DFT results

Task: estimate the B3PW91 result for trigonal Ba6SbP5 in P31m, no. 157.
Answer: theoretical direct band gap 1.715 eV

Q: What does HSE06 give for trigonal Ca3Mg2Cu2As4 in P-3m1, no. 164?
A: The theoretical direct band gap is 1.476 eV and the median of the optical transition energies is 4.171 eV.

Task: estimate the HSE06 result for triclinic AgGaCl3Br in P1, no. 1.
Answer: theoretical direct band gap 4.620 eV

Task: estimate the B3LYP result for orthorhombic KLaTi2O6 in Amm2, no. 38 (starting from the Amm2 structure).
Answer: theoretical direct band gap 3.933 eV

Q: What does DD-r2SCANH give for Na2ScSbSe4 in P2/m?
A: The theoretical direct band gap is 2.039 eV.

Task: estimate the r2SCAN result for monoclinic Mg2PbZnTe4 in Pm, no. 6 (in the unit cell of Mg2HgZnTe4).
Answer: theoretical direct band gap 1.556 eV

Task: estimate the HSE06 result for orthorhombic molybdenum trioxide in Cmcm, no. 63 (-1% strain applied along the [100] axis).
Answer: theoretical direct band gap 1.955 eV
When MoO3 (orthorhombic alpha-MoO3, Pnma) is measured, the smallest direct gap is 3.2 eV (nanostructure, diffuse reflectance spectroscopy).

Task: estimate the HSE06 result for orthorhombic BeHg3SeTe3 in Amm2, no. 38 (external pressure of 3 GPa).
Answer: theoretical direct band gap 0.672 eV and median of the optical transition energies 4.238 eV

Q: What does HSE06 give for Cd3Mg3SSe5 in Cm?
A: The theoretical direct band gap is 2.517 eV.

Q: What does SCAN0 give for high-temperature barium metasilicate?
A: The theoretical direct band gap is 7.511 eV and the median of the optical transition energies is 14.35 eV.

Q: What does PBEsol give for rhombohedral RbScO2 in R-3m, no. 166?
A: The theoretical direct band gap is 3.605 eV.

Q: What does rVV10 give for triclinic C18H4F4N4S4 in P-1, no. 2 (external pressure of 3 GPa)?
A: The theoretical direct band gap is 1.289 eV.

Q: What does B1WC give for tetragonal ordered Ba0.5Sr0.5Se0.75Te0.25 in I4/mmm, no. 139 (external pressure of 6 GPa)?
A: The theoretical direct band gap is 2.330 eV.

Task: estimate the SCAN+rVV10 result for trigonal Hf2Sn3S6Se4 in P3m1, no. 156 (external pressure of 1 GPa).
Answer: theoretical direct band gap 1.454 eV

Q: What does rev-vdW-DF2 give for trigonal ordered MoSe0.25Te1.75 in P3m1, no. 156 (-2.4% isotropic strain within the (0001) plane)?
A: The theoretical direct band gap is 0.797 eV.

Q: What does PBE0 give for tetragonal Cs2CuAuCl2Br4 in I4/mmm, no. 139?
A: The theoretical direct band gap is 1.923 eV.

Task: estimate the MVS result for hexagonal chromium disilicide (-0.75% isotropic strain within the (0001) plane).
Answer: theoretical direct band gap 0.560 eV
When unstrained CrSi2 (P6222) is measured, the smallest direct gap is 0.67 eV (optical absorption).

Q: What does r2SCAN give for cubic CdSc2O4 in Fd-3m, no. 227 (external pressure of 4 GPa)?
A: The theoretical direct band gap is 3.496 eV.

Task: estimate the HSE06 result for rhombohedral CuTePSe in R3m, no. 160 (in the unit cell of CuTeAsSe).
Answer: theoretical direct band gap 0.331 eV

Task: estimate the mBEEF result for bromoform (CHBr3) in P63, no. 173 (external pressure of 2 GPa).
Answer: theoretical direct band gap 4.412 eV

Q: What does HSE06 give for monoclinic Ca4Mg2As2BiSb in Cm, no. 8?
A: The theoretical direct band gap is 1.655 eV.

Task: estimate the r2SCAN result for tetragonal CaAl2Te4 in I422, no. 97 (+2% isotropic strain within the (110) plane).
Answer: theoretical direct band gap 1.825 eV

Q: What does optB86b-vdW give for β-TaNO in P21/c, no. 14 (external pressure of 5 GPa)?
A: The theoretical direct band gap is 2.171 eV.
In the lab, TaNO (P21/c) at ambient pressure shows a smallest direct gap of 2.67 eV (powder, optical).

Task: estimate the EV93 result for triclinic C26H10N4 in P-1, no. 2 (external pressure of 2 GPa).
Answer: theoretical direct band gap 0.592 eV

Q: What does HSE06 give for Zr2RuNiBi2 in I-42d?
A: The theoretical direct band gap is 1.009 eV, the polycrystalline shear modulus in the Voigt-Reuss-Hill approximation is 64.31 GPa, the aggregate Young's modulus Y (VRH) is 165.9 GPa, the elastic tensor component C11 is 229.3 GPa, the elastic tensor component C12 is 82.24 GPa and the elastic tensor component C13 is 83.05 GPa.

Task: estimate the PBEsol+D3(BJ) result for triclinic ZnGa2S2TeSe in P1, no. 1 (-0.8% strain applied along the [001] axis).
Answer: theoretical direct band gap 1.436 eV

Q: What does revPBE0 give for tetragonal aluminum telluride in I41md, no. 109 (+2.4% strain applied along the [110] axis)?
A: The theoretical direct band gap is 3.248 eV.
Experimentally, unstrained Al2Te3 (hexagonal, P63mc) has a band gap of 2.2 eV.

Task: estimate the HSE06 result for GeSn3S7Se in R3m.
Answer: theoretical direct band gap 1.517 eV

Task: estimate the evGW@r2SCAN result for tetragonal carbon tetraiodide in I-42m, no. 121.
Answer: theoretical direct band gap 3.811 eV and median of the optical transition energies 9.649 eV

Q: What does HSE06 give for orthorhombic ordered Ga0.75Al0.25P0.25As0.75 in Pmm2, no. 25 (+1.5% strain applied along the [100] axis)?
A: The theoretical direct band gap is 1.885 eV, the total energy per atom referenced to zero strain is 1.820 meV atom⁻¹ and the uniaxial tensile stress (negative in compression) is 1.896 GPa.

Q: What does evGW0@r2SCAN give for cubic Ti4Co3IrP4 in P-43m, no. 215 (in the unit cell of Ti4Co3IrAs4)?
A: The theoretical direct band gap is 1.774 eV and the median of the optical transition energies is 4.133 eV.

Q: What does r2SCAN give for Pb4Zn2N2AsP in Pm?
A: The theoretical direct band gap is 0.416 eV.